A neutral vacancy on the Si sublattice (VSi) in Ge2SiN4 [I-42d] (28-atom cell, from the pure elements) was studied in PBE, where its defect formation energy equals 10.06 eV.
Bi at the Se position (BiSe) in a sheet of Sb2SeTe2 (under +1.2% of biaxial strain in its plane, 1 in 7) was studied in PBE, where its lattice constant a equals 4.283 Å, its height between the outermost atoms equals 7.125 Å, its mean distance from the doped site to its 6 nearest neighbours equals 3.134 Å and its change in area per atom equals 0.000 %.
Within PBE, the (110) surface of RuO2 [Pa-3] (6.8 Å film) is found to have a work function of 4.82 eV. Measurements on RuO2 (P42/mnm) find a work function of 5.1 eV.
Within PBE, PbTlI3 [Cmcm] is found to have an energy of formation of -0.78 eV/atom.
Within HSE06@PBE, a two-dimensional (2D) nanosheet of 3R-MoTe2 (3 layers) (remark: doubtful) is found to have an ionization energy of 4.74 eV. In the lab, MoTe2 (P63/mmc) shows an ionisation energy of 4.9 eV ((0001) face, photoemission).
The (100) surface of Cd5S2Se2Te [I-4m2] (8.6 Å film) was studied in r2SCAN, where its mean distance to the nearest neighbour equals 2.577 Å, its distance between the film's outermost nuclei equals 7.328 Å and its shortest distance between two atoms equals 2.497 Å.
The (11-20) surface of TiCu [P-6m2] (7.9 Å film) was studied in PBE, where its work function equals 3.19 eV.
Within PBEsol, Sr3Zn4Sb4 [Immm] (remark: without LO-TO splitting) is found to have a top optical phonon of 152 cm-1.
Within HSE06, the (001) surface of ReSTe [F-43m] (15.3 Å film) is found to have a work function of 4.83 eV.
The (100) surface of rutile-type ZrO2 [P42/mnm] (12.3 Å film) was studied in r2SCAN (remark: doubtful: it includes the strain energy of another functional's geometry), where its surface energy equals 1.32 J/m2. Experimentally, ZrO2 (monoclinic, P21/c) has a mean surface energy of 2.9 J/m² (surface enthalpy, hydrated surface, averaged over facets, calorimetry on nanoparticles).
Within LDA+SOC, a two-dimensional (2D) nanosheet of 3R-WS2 [R3m] (2 layers) (remark: doubtful) is found to have an ionization energy of 5.42 eV. Experiment gives WS2 (R3m) an ionisation energy of 5.74 eV (film, 1 layer).
Within MACE-MPA-0 (machine-learned potential), Mg3ZnS4 [P-6m2] is found to have an energy of formation of -1.20 eV/atom.
Ga3InSb4 [P-43m] was studied in PBEsol (remark: doubtful), where its transverse speed of sound in a polycrystal equals 1.729 km/s and its elastic Debye temperature equals 186.1 K.
Within r2SCAN+D3(BJ)+SOC, a two-dimensional (2D) nanosheet of Hf2S3Se [Cm] (2 layers) is found to have an ionization energy of 6.26 eV.
A neutral Te vacancy (site 2 of 4) in W3MoS4Te4 [P3m1] (36-atom cell, from the pure elements) was studied in rev-vdW-DF2, where its defect formation energy equals 1.70 eV.
Al2PAs [R3m] was studied in PBE, where its static permittivity equals 11.0.
Within PBEsol, Sn at the Sb position (SnSb) in a sheet of InSbSe2Te (25% Sn) is found to have a height between the outermost atoms of 6.850 Å, a mean distance from the doped site to its 6 nearest neighbours of 2.929 Å and a change in area per atom of -0.735 %.
Within LDA, a (100)-cut slab of VNb (about 8 Å thick) (remark: doubtful) is found to have a work function of 3.88 eV.
Within PBE+D3(BJ), a two-dimensional (2D) nanosheet of Sb4SSeTe4 [Pm] (2 layers) is found to have a cleavage energy of 0.49 J/m2.
Al at the Zn position (AlZn) in ZnGaInO4 [R3m] (1 in 7) was studied in PBE, where its lattice constant a equals 3.360 Å, its lattice constant c equals 26.06 Å, its mean distance from the doped site to its 4 nearest neighbours equals 1.834 Å and its change in volume per atom equals 0.044 %.
The (100) surface of MnP-type FeP (7.6 Å film) was studied in r2SCAN (remark: not the ground state), where its density of states within about 0.2 eV of the Fermi level equals 0.711 states/eV per atom, its spin polarisation near the Fermi level equals -38.92 % and its largest spin moment on one atom equals 1.798 μB.
Ge5Si3C2 [Cm] was studied in GFN1-xTB (tight binding), where its bulk modulus equals 90 GPa.
Within PW91, the (11-20) surface of InGaPSb [R3m] (6.3 Å film) (remark: doubtful: the gap is so narrow that the bands may be crossed or inverted) is found to have a calculated band gap of 0.13 eV.
Within revPBE, NbTaC2 [P-6m2] is found to have a density of states within about 0.2 eV of the Fermi level of 0.430 states/eV per atom and a mean Fermi velocity of 6.202 10⁵ m/s.
Within PBEsol, the (001) surface of monoclinic WZnO4 (5.0 Å film) is found to have an electron affinity of 3.90 eV.
MoGe2 [Pnma] was studied in PET-OMat-S (machine-learned potential), where its volume equals 16.1 Å³/atom. As measured, it has a volume of 15.65 Å³/atom (diffraction).
A neutral O self-interstitial (O_i) in Cr2O3 [R-3c] (40-atom cell) was studied in rSCAN, where its net spin moment of the cell equals 0.000 μB and its largest spin moment on one atom equals 2.748 μB.
Within PBEsol, B1 HfN is found to have a density of states within about 0.4 eV of the Fermi level of 0.304 states/eV per atom.
Within PBEsol, a neutral Zn vacancy (next to 3 S and 1 Se) in Zn2SSe [R3m] (28-atom cell) (remark: doubtful) is found to have a net spin moment of the cell of 0.197 μB and a largest spin moment on one atom of 0.027 μB.
The (100) surface of orthorhombic SnSrO3 [Pnma] (11.6 Å film) was studied in PBEsol (remark: doubtful: it includes the strain energy of another functional's geometry), where its surface energy equals 1.33 J/m2.
Within vdW-DF-C09, the (001) surface of β-MnB (6.1 Å film) is found to have a work function of 4.79 eV.
Within r2SCAN, the (100) surface of TlCr2 [I4/mmm] (4.5 Å film) (remark: doubtful) is found to have a surface energy of 1.40 J/m2.